Simulation summary

r2SCAN+rVV10 predicts that a (0 1 0)-oriented monoclinic AgSi2As3 surface [Cc, monoclinic] has a surface energy σ of 0.80 J/m².

r2SCAN+rVV10 gives tetragonal Sc2Sb [P4/nmm, tetragonal] a modulus of elasticity in shear of 48 GPa and a Young's modulus E of 120 GPa.

r2SCAN gives ThFeCoSi2 [I-4m2] a phonon-limited resistivity at 300 K along the most conductive direction (r2SCAN) of 8.44 μΩ-cm, a maximum-to-minimum directional resistivity ratio from the r²SCAN functional of 2.81, a phonon contribution to the resistivity at 77 K (Ziman formula, r2SCAN meta-GGA) of 1.95 μΩ-cm, a phonon-limited (1/ρ)(dρ/dT) at T = 300 K from r2SCAN of 0.388 % per K, an electron transport lifetime τtr at 300 K (Drude model, r2SCAN) of 24.0 fs and a Drude plasma frequency calculated with r2SCAN of 3.72 eV.

r2SCAN+D4 gives trigonal Li4Au2Te3 [P-3m1, trigonal] (remark: without spin-orbit coupling) a theoretical band gap of 0.20 eV.

r2SCAN predicts that tetragonal cadmium indium sulfide (CdIn2S4) [P-42m, tetragonal] has a volume per atom of 26.1 Å3/atom. In the lab, CdIn2S4 (Fd-3m) shows a volume of 22.48 Å³/atom (diffraction).

r2SCAN gives tetragonal ZrNb9 [P4/m, tetragonal] a formation energy from the elements of 0.03 eV/atom.

r2SCAN predicts that orthorhombic LCO (LiCoO2) [Pnma, orthorhombic] has a ρ of 5.31 g/cm³, a formation energy with respect to competing phases of 55 meV/atom and an atomisation energy per atom of 4.69 eV/atom. Experimentally, LiCoO2 (R-3m) has a density of 5.1 g/cm³.

r2SCAN gives the (1 1 0) surface plane of orthorhombic caesium tantalate (CsTaO3) [Pbcm, orthorhombic] a surface energy σ of 0.25 J/m².

r2SCAN predicts that a (11-20)-oriented rhombohedral GaAl4As5 surface [R3m, rhombohedral] has an E_vac − E_VBM of 5.52 eV.

r2SCAN predicts that rhombohedral Ca2Ni15Sb2 [R-3m, rhombohedral] has a largest local moment of 0.65 μB, a volume magnetization μ0M of 0.33 T, an absolute value of the spin polarization at EF of 57 % and a lowest energy among non-FM spin configurations, referenced to FM of 30 meV per magnetic atom.

r2SCAN gives cubic perovskite SrTaO3 [Pm-3m, cubic] a bulk modulus B of 201 GPa.

HSE06 predicts that triclinic Y2SiO4(CO3) [P-1, triclinic] has a theoretical min. direct gap of 6.92 eV and a theoretical Eg^SOC of 6.88 eV.